Calculated properties

Pt$_{5}$Li (space group C2/m, #12) | MACE-MPA-0 (machine-learned potential) (remark: without LO-TO splitting) | maximum zone-center phonon frequency (no LO-TO splitting) 379 cm-1
Be$_{2}$HgZn$_{3}$Te$_{6}$ (space group P3m1, #156) | r2SCAN (remark: without LO-TO splitting) | maximum zone-center phonon frequency (no LO-TO splitting) 481 cm-1
BaNb$_{2}$O$_{6}$ (space group Pbam, #55) | HSE06 (remark: without LO-TO splitting) | maximum zone-center phonon frequency (no LO-TO splitting) 861 cm-1
NH4At (space group Imm2) | r2SCAN+D3(BJ)-ATM (remark: without LO-TO splitting) | maximum zone-center phonon frequency (no LO-TO splitting) 3418 cm-1
Ni2Ag3 (space group R-3m) | PBEsol (remark: without LO-TO splitting) | maximum zone-center phonon frequency (no LO-TO splitting) 242 cm-1
YTiSi (space group P4/nmm, #129) | PET-OMat-S (machine-learned potential) (remark: without LO-TO splitting) | maximum zone-center phonon frequency (no LO-TO splitting) 292 cm-1
rhombohedral Sb, biaxially strained by -0.5% in the (11$\bar{2}$0) plane | r2SCAN (remark: without LO-TO splitting) | maximum zone-center phonon frequency (no LO-TO splitting) 157 cm-1 [measured: Sb (R-3m): highest zone-centre phonon = 150 cm⁻¹ (at room temperature, by Raman spectroscopy, on crystalline antimony of 99.999% purity)]
Mg$_{2}$CdO$_{3}$ (space group P$\bar{3}$m1, #164) | PBEsol (remark: without LO-TO splitting) | maximum zone-center phonon frequency (no LO-TO splitting) 579 cm-1
Ag$_{2}$B (space group P6$_{3}$/mmc, #194) | AM05 (remark: without LO-TO splitting) | maximum zone-center phonon frequency (no LO-TO splitting) 459 cm-1
ZrWS2Te2 (space group P3m1), at 6 GPa | rVV10 (remark: without LO-TO splitting) | maximum zone-center phonon frequency (no LO-TO splitting) 383 cm-1
Pt$_{5}$Au (space group P4/mmm, #123), under 15 GPa | EAM (force field) (remark: without LO-TO splitting) | maximum zone-center phonon frequency (no LO-TO splitting) 176 cm-1
Ca$_{10}$CuAg (space group I4/mmm, #139), biaxially strained by +1.2% in the (110) plane | r2SCAN (remark: without LO-TO splitting) | maximum zone-center phonon frequency (no LO-TO splitting) 179 cm-1